DFT results

We ran DFT (LDA) on CuPt-ordered InGaP2 (space group R3m) and found that its frequency of the lowest Γ-point optical mode (negative values denote imaginary frequencies) is 62.83 cm-1.
When sinoite (Si2N2O) (uniaxial [100] strain of +1%) is calculated with DFT-HSE06, the calculated electronic band gap is 6.36 eV.
Experimentally, MnS (rock salt, Fm-3m) at ambient pressure has a highest zone-centre phonon of 185 cm⁻¹ (infrared reflectance). When alabandite (MnS) (external pressure of 6 GPa) is calculated with revPBE (remark: not the ground state; without LO-TO splitting), the highest optical phonon frequency at Γ is 254 cm-1.
We ran DFT-PBEsol on Cu2AgF4 (space group Cmmm) (remark: doubtful: it relaxed to a cell whose proportions differ from the given one's by over 8%) and found that its cell volume per atom is 12.5 Å^3/atom.
As measured, Sc2O3 (bixbyite, Ia-3) has a band gap of 6.3 eV. We ran DFT-r2SCAN on rhombohedral Sc2O3 (space group R-3c, No. 167) and found that its calculated lowest direct bandgap is 4.858 eV.
We ran optB88-vdW on tetragonal ZrPbS (space group P4/nmm, No. 129) (external pressure of 0.5 GPa) (remark: doubtful) and found that its DOS at the Fermi level is 0.368 states/eV per atom.
We ran DFT-PBE on orthorhombic Sr3NbRu2O9 (space group Cmmm, No. 65) (+2% (001) biaxial strain, out-of-plane dimension fixed) and found that its calculated electronic band gap is 0.00 eV.
We ran LAK on trigonal TiSnS3Te (space group P3m1, No. 156) (+1% (0001) biaxial strain, out-of-plane dimension fixed) and found that its calculated electronic band gap is 0.00 eV.
We ran PBE+D3(BJ) on LiAlS2 (space group R3m) (on the lattice of LiAlSe2) and found that its frequency of the lowest Γ-point optical mode (negative values denote imaginary frequencies) is 100.0 cm-1.
We ran rigid-ion Morse (force field) on ilmenite-type ZnTiO3 (space group R-3, No. 148) (uniaxial [11-20] strain of +0.8%) and found that its cell volume per atom is 10.4 Å^3/atom.
We ran DFT-PBEsol on Ca3CTe (space group Pm-3m) (-1.5% uniaxial strain along [001]) and found that its ρ_calc is 3.574 g/cm3, its nearest-neighbor distance averaged over all atoms is 2.668 Å, its shortest center-to-vertex distance in the Te coordination polyhedron is 3.485 Å, its longest Te bond length in the first coordination shell is 3.516 Å and its average Poisson strain is 0.257 %.
Experimentally, Mg0.25Zn0.75O (alloy, wurtzite, P63mc) has a band gap of 3.8 eV (film, 300 K, optical absorption). When monoclinic MgZn3O4 (space group Cc, No. 9) ((001) in-plane biaxial strain of -2%) is calculated with HSE06@PBE, the calculated lowest direct bandgap is 3.156 eV.
We ran Stillinger-Weber (force field) on trigonal Hg2SSe (space group P3m1, No. 156) and found that its cell volume per atom is 26.6 Å^3/atom.
We ran PET-OMat-S (machine-learned potential) on ScRh3Co3P4 (space group Pm) and found that its cell volume per atom is 12.8 Å^3/atom.
We ran SevenNet-0 (machine-learned potential) on cubic ZrNbCl6 (space group Fm-3m, No. 225) and found that its Hill shear modulus is 17.35 GPa, its VRH Young's modulus is 44.50 GPa, its stiffness matrix element C11 is 89.74 GPa, its stiffness matrix element C12 is 6.35 GPa, its stiffness matrix element C44 is 8.73 GPa and its Poisson's ratio from the Hill-averaged bulk and shear moduli is 0.283.
When Fe3NiB4 (space group Imm2) is calculated with DFT-PBEsol, the calculated electronic band gap is 0.00 eV.
We ran DFT-PBEsol on tetragonal MnCoPt6 (space group P4/mmm, No. 123) (applied [001]–[100] shear of +6.75%) and found that its magnetic moment is 0.90 μB/atom.
When Al4SbP3 (space group P-43m) is calculated with PBE+D3(BJ), the formation energy per atom is -0.40 eV/atom.
Measurements on unstrained HfSe2 (P-3m1) find a band gap of 1.24 eV (300 K, transmittance and thermoreflectance). We ran GW (G0W0@PBE) on CdI2-type HfSe2 (uniaxial [11-20] strain of -0.8%) and found that its calculated electronic band gap is 0.82 eV.
Experimentally, Ta2O5 (phase not stated) has a formation enthalpy of -2050 kJ/mol (298 K). We ran SevenNet-0 (machine-learned potential) on orthorhombic Ta2O5 (space group Pbam, No. 55) and found that its formation energy per atom is -2.82 eV/atom.
When CdZnSnO4 (space group Pmc21) (at 16 GPa) is calculated with DFT-HSE06, the calculated electronic band gap is 2.50 eV.
When orthorhombic ZrGe2SiO8 (space group Pmmm, No. 47) is calculated with DFT-PBE, the formation energy per atom is -2.19 eV/atom.
When trigonal Co3Cu4Pt (space group P3m1, No. 156) ((0001) in-plane biaxial strain of +1.6%) is calculated with DFT-PBEsol, the magnetic moment is 0.61 μB/atom.
We ran DFT-PBEsol on tetragonal In2PAs (space group P-4m2, No. 115) (applied [001]–[100] shear of +6.75%) and found that its nearest-neighbor distance averaged over all atoms is 2.560 Å, its shortest center-to-vertex distance in the As coordination polyhedron is 2.595 Å and its longest As bond length in the first coordination shell is 2.653 Å.